Computed values

rhombohedral ordered Cd0.5Zn0.5Se0.5Te0.5 [No. 160], (11-20)-oriented surface, 19.7 Å thick film
functional: HSE06@PBE
valence band maximum below the vacuum level: 5.9 eV

Bi2InSbTe6 [Pm], sheet, 2 layers
functional: PBE+D3(BJ)
mean distance to the closest neighbouring atom: 3.008 angstrom
vertical distance between the top and bottom atoms: 17.43 angstrom
mean spacing of neighbouring layers: 10.01 angstrom

cubic ordered K2Se0.25S0.75 [No. 221]
functional: r2SCAN
volume: 35 A^3/atom

Sb2Se2Te, 2D sheet, -1.5% in-plane biaxial strain
functional: PBE
remark: doubtful
valence band maximum below the vacuum level: 5.4 eV

tetragonal In2Pt8As [No. 123], Pt-site Ag (site 3 of 3), 12.5% Ag doping
functional: PBEsol
density of electronic states g(E) within roughly 0.4 eV on either side of the Fermi level: 0.289 states/eV per atom

TaN [P-62m], (10-10) surface, 16.3 Å film
functional: PBE
work function Φ: 4.4 eV
measured: TaN (phase not stated): work function = 4.3 eV (film, approximate, gate metal)

monoclinic PtCoGeSi [No. 4]
functional: PET-OMat-S (machine-learned potential)
bulk modulus K: 156 GPa

orthorhombic dicalcium stannate [No. 55]
functional: PBE
ρ: 4.644 g/cc
mean distance to the closest neighbouring atom: 2.179 angstrom
unit-cell parameter a: 5.793 angstrom
cell parameter along the b axis: 9.825 angstrom
lattice constant c: 3.303 angstrom
average distance from Sn to its 6 nearest neighbors: 2.133 angstrom
measured: a = 5.75, b = 9.699, c = 3.266 Å (orthorhombic Pb2PtO4-type, powder XRD, on the paper's own axes)

face-centered cubic platinum, (001)-oriented surface, 6.0 Å thick film
functional: rVV10
work function Φ: 5.9 eV
measured: Pt (Fm-3m): work function = 5.32 eV (Richardson plot, thermionic emission)

rhombohedral ordered Ga0.5Al1.5O3 [No. 146], neutral Al vacancy (site 3 of 3), 40-atom simulation cell, with respect to the elemental phases
functional: r2SCAN
defect formation enthalpy ΔHf: 12.8 eV

half-Heusler SnPtZr, (110)-oriented surface, 11.3 Å thick film
functional: r²SCAN+D3(BJ)
work function Φ: 4.2 eV

monoclinic Al3Sc2YN6 [No. 12], neutral N vacancy (site 2 of 2), calculated in a cell of 36 atoms
functional: PBEsol
average outward displacement of the defect's nearest neighbors: 0.059 angstrom
largest displacement magnitude among host-lattice atoms: 0.148 angstrom

trigonal tin monocarbide [No. 156], (11-20)-oriented surface, 3.6 Å thick film
functional: PBE
valence band maximum below the vacuum level: 4.0 eV

tetragonal ordered Hf0.5Zr0.5N [No. 123]
functional: PBEsol
unit-cell parameter a: 3.198 angstrom
lattice constant c: 4.527 angstrom

Y2PF3 [Cmmm], Si substituting for P, 1 in 4
functional: PBEsol
energy of substitution: 2.5 eV

tetragonal ordered Hf0.5Zr0.5O2 [No. 88], (110)-oriented surface, 5.4 Å thick film
functional: PBE
theoretical Eg: 2.9 eV

3C-carborundum, Si-site In, 1 out of 27
functional: PBE
remark: doubtful: the moment doesn't fit the electron count, so bands are partly filled on this k-mesh
total spin magnetic moment of the cell: 0.778 μ_B
max. atomic spin moment ms: 0.063 μ_B

monoclinic ordered Bi4Te0.5Se2.5 [No. 10]
functional: PBE+D3(BJ)
volume: 30 A^3/atom

trigonal zinc silicon nitride [No. 156], (11-20)-oriented surface, 4.6 Å thick film
functional: HSE06@PBE
theoretical minimum direct band gap: 2.526 eV

W2Mo2SSe7 [P3m1], neutral Se-on-W antisite (next to 6 Se), 36-atom cell
functional: r²SCAN+D3(BJ)
average outward displacement of the defect's nearest neighbors: 0.135 angstrom
largest displacement magnitude among host-lattice atoms: 0.185 angstrom

RuNiSi2 [Pmn21], (100) surface, 7.5 Å film
functional: HSE06
theoretical Eg: 0.0 eV

RuIr [P-6m2]
functional: PBEsol
unit-cell parameter a: 2.706 angstrom
lattice constant c: 4.316 angstrom
ρ: 17.80 g/cc
mean distance to the closest neighbouring atom: 2.664 angstrom
shortest nearest-neighbor distance: 2.664 angstrom

TaNbVN3 [P-6]
functional: PBEsol
remark: doubtful
density of electronic states g(E) within roughly 0.4 eV on either side of the Fermi level: 0.205 states/eV per atom

trigonal ordered Mg0.75Cd0.25O [No. 156]
functional: r2SCAN
CBM effective mass: 0.39 m_0

trigonal Hg3Cd3Se2Te4 [No. 156], neutral Hg vacancy (site 3 of 3), 36-atom simulation cell, with respect to the elemental phases
functional: PW91
remark: doubtful: it includes the strain energy of another functional's geometry
defect formation enthalpy ΔHf: 1.9 eV

tetragonal Ru3NbTa2 [No. 123], (110)-oriented surface, 6.5 Å thick film
functional: SevenNet-l3i5 (machine-learned potential)
specific surface energy: 1.8 J/m2

3R-tungsten disulphide [No. 160], 2D sheet, 3 layers thick
functional: LDA
hole effective mass (harmonic mean over directions): 0.622 m_0

trigonal CeY2H9 [No. 164], neutral H vacancy (next to 1 Ce, 10 H and 3 Y), 36-atom simulation cell, with respect to the elemental phases
functional: PET-OMat-S (machine-learned potential)
defect formation enthalpy ΔHf: 0.0 eV

GeBiSbTe4, Te-site As (next to 3 Bi and 3 Sb) in a sheet, 25% As doping
functional: PBE
remark: doubtful
total spin magnetic moment of the cell: 0.219 μ_B
max. atomic spin moment ms: 0.027 μ_B

CuAl2-type NiTa2
functional: PBE
density of electronic states g(E) within roughly 0.4 eV on either side of the Fermi level: 0.907 states/eV per atom

tetragonal strontium iron arsenide [No. 139], (101)-oriented surface, 3.8 Å thick film
functional: r2SCAN
net magnetization: 1.1 μ_B/atom

rhombohedral ordered Ga0.8Al0.2Sb [No. 160], (11-20)-oriented surface, 4.4 Å thick film
functional: r²SCAN+D3(BJ)
remark: doubtful: it includes the strain energy of another functional's geometry
specific surface energy: 0.6 J/m2